Formula & Symmetry & Case & experiment & Theory & V/N [A^3/atom] \\
\hline
AlInZn3Se3S3 & P1 & - & - & DFT-PBEsol & 22.6 \\
AuPd2 & I4/mmm & - & - & hybrid DFT (HSE06) & 15.8 \\
GaSc3LuN5 & R3m & - & - & DFT (r2SCAN) & 11.4 \\
Hg2Cd2SeTe3 & P3m1 & - & - & DFT (LDA) & 32.3 \\
Ga2Cu3Dy & P6/mmm & - & - & DFT-PBEsol & 15.5 \\
zincblende MgTe & - & - & MgTe (P63mc): volume 33.00 Å³/atom (diffraction) & DFT (r2SCAN) & 33.7 \\
Ga2In2AsSb2P & Pm & - & - & DFT-PBEsol & 27.5 \\
AlB3N4 & P-43m & uniaxial strain ∥ [110]: -1% & - & GFN1-xTB (tight binding) & 7.2 \\
Ag & Fm-3m & uniaxial strain ∥ [111]: +0.8% & unstrained Ag (Fm-3m): volume 17.06 Å³/atom (diffraction) & DFT (r2SCAN) & 17.3 \\
NaCsS & P-6m2 & - & NaCsS (P4/nmm): volume 30.43 Å³/atom (diffraction) & vdW-DF3-opt1 & 31.1 \\
GaRuSr2 & R3m & at 1.5 gigapascals & - & PET-OMAD-S (machine-learned potential) & 29.9 \\
MnPd5 & Cmmm & - & - & SevenNet-l3i5 (machine-learned potential) & 15.2 \\
SnZrScC & P-3m1 & - & - & DFT (r2SCAN) & 18.2 \\
WYN3 & P21/m & - & - & DFT-PBEsol & 15.4 \\
GaBa2Si3 & Pmm2 & - & - & DFT-PBEsol & 24.9 \\
AlCu2Rh & P4mm & - & - & DFT-PBEsol & 12.4 \\
ZnCdSeTe & Pmm2 & - & - & SOGGA & 27.7 \\
Ga2InPSb2 & P3m1 & at 4 gigapascals & - & DFT (r2SCAN) & 26.2 \\
InGaN2 & R-3m & at 6 GPa & - & vdW-DF-C09 & 10.9 \\
Ni2ZrLaGe2 & P-3m1 & - & - & DFT-PBEsol & 17.9 \\
ZrKCsF6 & P312 & (10-10) biaxial strain, ε = -1.5% & - & DFT (LDA) & 20.8 \\
GaBNP & P3m1 & - & - & PET-OMat-S (machine-learned potential) & 12.0 \\
Y3PdHg2 & P-3m1 & - & - & DFT (r2SCAN) & 24.0 \\
ScYNiSiO6 & R3 & - & - & PET-OMat-S (machine-learned potential) & 10.4 \\
RbMg4P2As & P4/mmm & +3.6% uniaxial strain along [100] & - & DFT (r2SCAN) & 25.7 \\
KH & R3m & - & KH (Fm-3m): volume 23.15 Å³/atom (diffraction) & DFT (r2SCAN) & 22.5 \\
CuAg4 & I4/mmm & - & - & HSE12 & 16.6 \\
CdAgICl2 & Cm & - & - & PET-OMAD-S (machine-learned potential) & 28.7 \\
LaAuZnP2 & P3m1 & - & - & DFT-PBEsol & 20.0 \\
SnMgSSe & C2/m & - & - & hybrid DFT (HSE06) & 22.8 \\
Zn2Mg2BeTe5 & R3m & - & - & PET-OMat-S (machine-learned potential) & 30.1 \\
Hf3CO2 & Immm & - & - & CHGNet 0.3.0 (machine-learned potential) & 12.5 \\